formula  space group  case  method  remark  result  expt.
molybdenum dinitride  P63/mmc, no. 194  (10-12) facet  DFT (r2SCAN)  -  surface energy 2.7 J/m²  -
CsCl-type TiBe  -  (110) facet  DFT (r2SCAN)  -  work function 4.1 eV  -
Ca2Pd3Ga  R-3m, no. 166  -  DFT (r2SCAN)  -  magnetic moment 0.0 μB per atom  -
Si: silicon with 1 C and 1 P added, and 3 Si removed, in charge state +1, structure 537e80  -  -  Ours   (PBEsol)  -  energy from the start -0.43 eV  -
CsNaO  P4/nmm, no. 129  (001) facet  r2SCAN+rVV10  -  semilocal ionisation energy 1.63 eV; semilocal electron affinity -1.38 eV  -
K2MgCl4  I4/mmm, no. 139  -  DFT (r2SCAN)  -  calculated band gap 5.7 eV  -
PdAuSn2  P-3m1, no. 164  (10-10) facet  RPBE  on (10−10), nearest to Pd  energy of CH4's fragments side by side in RPBE 2.12 eV  -
L1_2-type compound Ir3Ta at a richness in tantalum of 0.35  -  -  PBE surface energies in the Wulff construction  -  share of the leading facets 57.2 %  -
PaIn3  Pm-3m  -  r2SCAN+rVV10  -  formation energy -0.2 eV per atom  -
HgZnO2  R-3m  -  r2SCAN+rVV10  -  calculated band gap 1.0 eV  -
AgLaOS  P4/nmm, no. 129  -  DFT (r2SCAN)  -  formation energy -2.2 eV per atom  -
WOSe2  Cmme  (310) surface  r2SCAN+rVV10  perhaps lowered by a distortion  surface energy 0.1 J/m²  -
GaSe:As ([As] = 10^15.3 cm⁻³, growth temperature 600 °C, anion share 1)  -  -  Ours   (r2SCAN)  -  log10 of the holes per cm³ 15.19; acceptor level 0.182 eV; log10 of the solubility per cm³ 17.32; supersaturation -0.530 eV  -
LuOF  Fddd  ion: F, by: vacancy  the learned potential PET-MAD (on structures that it relaxed and DFT didn't)  -  migration barrier for F by vacancies, by a learned potential 0.12 eV  -
Li2PdCl6  C2/m  -  vdW-DF-cx  -  density 2.88 g/cm³; energy above competing phases -48 meV/atom  -
cadmium dibromide  R-3m, no. 166  (0001) facet  band alignment (HSE06, as a correction to r2SCAN+rVV10)  -  limiting barrier from silicon by HSE06 0.42 eV; barrier for electrons from silicon by HSE06 0.42 eV; barrier for holes from silicon by HSE06 2.51 eV  -
CeOs3  Pm-3m  (210) surface  DFT (PBE)  -  surface energy 0.9 J/m²  -
defect chalcopyrite zinc selenogallate  -  -  r2SCAN+rVV10  -  density 5.21 g/cm³; energy above competing phases -28 meV/atom; cohesive energy 3.41 eV/atom  density 5.21 g/cm³ (defect chalcopyrite, structure assignment uncertain)
sodium aluminum tetrafluoride  C2/m, no. 12  -  DFT (r2SCAN)  -  formation energy -3.6 eV per atom  -
SiC (polytype 4H, dopant Al, dopant concentration 10^17.55/cm³, growth temp. 1300 °C, anion share 0.8)  -  -  HSE06 defect energies in mass action  -  log10 of the holes per cm³ 16.75; log10 of the solubility per cm³ 18.78; supersaturation -0.747 eV  -
TaCo2Ni  R-3m, no. 166  -  DFT (r2SCAN)  the magnetic order is undecided  magnetic moment 0.2 μB per atom  -
plumbic oxide  Fm-3m, no. 225  (331) facet  r2SCAN+rVV10  -  surface energy 0.9 J/m²  -
CuPdO2  Pmmm  (100) surface  DFT (r2SCAN)  -  work function 5.7 eV  -
Cs2CdS2  I4/mmm, no. 139  -  GW (G₀W₀@r2SCAN)  -  calculated band gap 3.9 eV  -
IrGa2  Fm-3m, no. 225  -  DFT (r2SCAN)  -  bulk modulus 153 GPa  -
Th2Ge2Sb  I4/mmm  -  r2SCAN+rVV10  -  volume 27 Å³ per atom  -
ZnSe–ZnS mixed crystal with 7% ZnS and N impurities at a density of 10^16.89 cm⁻³ (growth conditions: 1000 °C, anion share 0.18)  -  -  VASP (PBEsol)  -  log10 of the holes per cm³ 16.82; supersaturation -0.483 eV  -
Si(111) terminated with 2/3 H and 1/3 SH  -  -  DFT (PBEsol)  counted from the hydrogen-terminated face  added surface stress 0.107 N/m  -
Sr2CuNiN2  P21/m, no. 11  -  DFT (r2SCAN)  -  largest atomic moment 0.49 μB; magnetisation 0.00 T; lead of parallel spins over the best other order -16 meV per magnetic atom  -
BiPO4  I41/amd  -  DFT (r2SCAN)  -  volume 13 Å³ per atom  BiPO4 (P21/m): volume 13.44 Å³/atom (diffraction)
scandium oxyiodide  R-3m, no. 166  -  HSE06+D3  -  calculated least direct gap 2.79 eV; density 5.37 g/cm³; energy above competing phases 76 meV/atom  -
MgMo4B4  P-4m2  (001) surface  r2SCAN+rVV10  -  work function 2.8 eV  -